First-principles data

compound	symmetry	system	measured	functional	remark	result
RbMgAuSe2 (rubidium magnesium gold selenide)	Cmme	-	-	r2SCAN meta-GGA	-	electron effective mass 0.35 electron masses
CoPdGe4 (cobalt palladium germanide)	R-3m	-3% biaxial strain parallel to (0001)	-	r2SCAN meta-GGA	-	strain normal to the (0001) plane 5.085 %
strontium monoselenide (SrSe)	P6_3/mmc	-	SrSe (Fm-3m): volume 30.23 Å³/atom (diffraction)	PET-OMAD-S (machine-learned potential)	-	volume 30 Å³ per atom
Ca3STe2	I4/mmm	-	-	r2SCAN meta-GGA	doubtful	electron effective mass 0.37 electron masses
NaIn2GaBr4 (sodium indium gallium bromide)	P2/m	-	-	OFR2	-	volume 31 Å³ per atom
As2Ga2AlSb5	R3m	-	-	DFT (PBEsol)	-	volume 31 Å³ per atom
GaSb2BP4	Pm	-	-	HSE06 hybrid DFT	-	theoretical smallest direct gap 1.498 eV; hole mass (harmonic mean over directions) 0.568 m_e
CaRhAl4Si2 (calcium rhodium aluminum silicide)	P4/mmm	-	-	r2SCAN meta-GGA	-	density 3.589 g/cm³; mean distance to the nearest neighbour 2.543 Å; lattice constant a 4.121 Å; lattice constant c 8.369 Å; mean distance from the Ca site to its 16 nearest neighbours 3.300 Å
Ti-V-Ni-Pd compound Ti5VNiPd	Pmm2	-	-	DFT (PBEsol)	-	volume 15 Å³ per atom
Mo-Al-Rh compound Mo2AlRh	P4/mmm	-	-	PET-MAD-S 1.6 (machine-learned potential)	without LO-TO splitting	highest zone-center phonon 328 cm⁻¹
Hf2BC	Amm2	-	-	rev-vdW-DF2	-	volume 12 Å³ per atom
GaAlB2N4	R3m	-1% biaxial strain in the (0001) plane	-	LAK	-	theoretical smallest direct gap 4.291 eV
TiV2	Cmmm	-	-	PET-OMat-S (machine-learned potential)	-	lowest optical phonon at the zone centre (negative if imaginary) 98.94 cm⁻¹
BaSr2NiO4 (barium strontium nickel oxide)	C2/c	-	-	GW (G₀W₀@r²SCAN)	-	theoretical band gap 2.8 eV
LaCd3Al2	P6/mmm	-	-	GAM	-	volume 23 Å³ per atom
Ni-Ru compound Ni2Ru3	R-3m	-	-	DFT (PBEsol)	-	density of states within about 0.2 eV of the Fermi level 1.468 states/eV per atom; shear modulus (Hill average) 135.3 GPa; Young's modulus (Hill average) 350.9 GPa; elastic constant C11 498.7 GPa; elastic constant C12 233.0 GPa; elastic constant C13 146.2 GPa